Calculated properties

GeSi2N4 in Pm, In substituting for Ge (site 1 of 2), 1 in 4 / GFN1-xTB (tight binding) / calculated width of the largest electronic gap close to EF 3.055 eV / calculated occupied-unoccupied gap 0.000 eV
Al2 As1 Ga2 P3 in R3m, rhombohedral, neutral Al on the Ga site (next to 4 P), 32-atom cell / LDA / calculated width of the largest electronic gap close to EF 1.254 eV / calculated occupied-unoccupied gap 1.254 eV
3C-GaP, neutral P vacancy defect, 32-atom cell / r²SCAN / calculated width of the largest electronic gap close to EF 1.065 eV / calculated occupied-unoccupied gap 0.000 eV; vs observed: GaP (F-43m): band gap 2.2 eV (p-type)
rock-salt SnSe in Fm-3m, cubic / HSE06 (remark: doubtful: the k-points may have missed a band edge, or a crossing of bands) / calculated width of the largest electronic gap close to EF 0.248 eV / calculated occupied-unoccupied gap 0.248 eV; vs observed: SnSe (Pnma): band gap 0.85 eV (300 K, infrared absorption edge)
Mo1 S4 Se2 W2 in P3m1, trigonal / GFN1-xTB (tight binding) / calculated width of the largest electronic gap close to EF 1.081 eV / calculated occupied-unoccupied gap 1.081 eV
Ge1 Li2 O4 Zn1 in Pc, monoclinic / PBEsol / calculated width of the largest electronic gap close to EF 3.157 eV / calculated occupied-unoccupied gap 3.157 eV
ordered Hf0.25Zr0.75O2 in Pmm2, orthorhombic, neutral O vacancy defect (site 6 of 6), 24-atom cell / LDA / calculated width of the largest electronic gap close to EF 2.548 eV / calculated occupied-unoccupied gap 0.911 eV
Mg1 S4 Se1 Zn4 in R3m, rhombohedral / PBE / calculated width of the largest electronic gap close to EF 1.622 eV / calculated occupied-unoccupied gap 1.622 eV
Ga6P5As in P3m1 / PBEsol+D3(BJ) / calculated width of the largest electronic gap close to EF 1.243 eV / calculated occupied-unoccupied gap 1.243 eV
Nb1 O5 Ta1 in Pmc2_1, orthorhombic / BLYP / calculated width of the largest electronic gap close to EF 2.621 eV / calculated occupied-unoccupied gap 2.621 eV
Ge1 O8 Si1 Zn4 in I-4, tetragonal, neutral interstitial O, 42-atom cell / HSE06@PBE / calculated width of the largest electronic gap close to EF 3.642 eV / calculated occupied-unoccupied gap 3.642 eV
orthorhombic InS, neutral interstitial S, 32-atom cell / r²SCAN (remark: doubtful: it relaxed to a cell whose proportions differ from the given one's by over 8%) / calculated width of the largest electronic gap close to EF 1.919 eV / calculated occupied-unoccupied gap 1.919 eV; vs observed: undoped InS (orthorhombic, Pnnm): band gap 1.9 eV
O8 Pb1 Si3 in C2, monoclinic / PBE / calculated width of the largest electronic gap close to EF 3.360 eV / calculated occupied-unoccupied gap 2.030 eV
Al1 Au1 C2 N4 in C2/m, monoclinic, B substitutional on C, 16.7% B / HSE03 / calculated width of the largest electronic gap close to EF 2.982 eV / calculated occupied-unoccupied gap 0.000 eV
K2 Nb1 O6 Ta1 in Fm-3m, cubic / mBJ / calculated width of the largest electronic gap close to EF 2.789 eV / calculated occupied-unoccupied gap 2.789 eV; vs observed: KTa0.5Nb0.5O3 (alloy): band gap 3.6 eV
Ge2 Hf1 O8 Ti1 in Immm, orthorhombic, neutral O vacancy defect (next to 1 Ge, 1 Hf and 1 Ti), 36-atom cell / PBEsol / calculated width of the largest electronic gap close to EF 1.208 eV / calculated occupied-unoccupied gap 1.208 eV
As1 Mg2 Rb1 Se1 in I-4m2, tetragonal, under -1% of biaxial strain in the (001) plane (on the ordered crystal's own axes) / HSE06 / calculated width of the largest electronic gap close to EF 1.410 eV / calculated occupied-unoccupied gap 1.410 eV
MgZn2O3 in P2/m, neutral Zn vacancy (site 3 of 3), 48-atom cell / HSE06 / calculated width of the largest electronic gap close to EF 2.755 eV / calculated occupied-unoccupied gap 0.000 eV / largest local spin magnetic moment μ_spin 0.126 Bohr magnetons; vs observed: MgZn2O3 (alloy, P63mc): band gap 3.99 eV (film, optical transmission)
ordered Si0.5Ge0.5 in P3m1, trigonal / HSE06 / calculated width of the largest electronic gap close to EF 0.795 eV / calculated occupied-unoccupied gap 0.795 eV; vs observed: Si0.5Ge0.5 (alloy, amorphous): optical gap 1.43 eV (film, hydrogenated a-Si,Ge:H, about 50 at.% Ge, magnetron sputtered, Tauc plot)
WMoSe4 in P-6m2 / vdW-DF-cx / calculated width of the largest electronic gap close to EF 0.906 eV / calculated occupied-unoccupied gap 0.906 eV; vs observed: Mo0.5W0.5Se2 (monolayer, P63/mmc): optical gap 1.65 eV (monolayer, 12 K, photoluminescence)
Hf1 N8 Si5 in I-4, tetragonal / revTPSS / calculated width of the largest electronic gap close to EF 3.467 eV / calculated occupied-unoccupied gap 3.467 eV
ordered Sn0.5Si0.5O2 in Cmmm, orthorhombic, F substitutional on O (next to 2 Si), under +1% of biaxial strain in the (001) plane ({001} on the underlying tetragonal axes), 25% F / TPSS / calculated width of the largest electronic gap close to EF 0.967 eV / calculated occupied-unoccupied gap 0.000 eV
ordered Ga0.6Al0.4N in I-4m2, tetragonal, Zn substitutional on Al, 25% Zn / PBEsol / calculated width of the largest electronic gap close to EF 2.249 eV / calculated occupied-unoccupied gap 0.000 eV; vs observed: Ga0.6Al0.4N (alloy, wurtzite, P63mc): band gap 4.22 eV (film, 295 K, optical transmission)
ordered Ga0.75Al0.25N in P-43m, cubic, Sn substitutional on Ga, 16.7% Sn / SCAN / calculated width of the largest electronic gap close to EF 1.962 eV / calculated occupied-unoccupied gap 0.000 eV; vs observed: Ga0.75Al0.25N (alloy, P63mc): band gap 3.95 eV (film, 106 nm, 300 K, spectroscopic ellipsometry)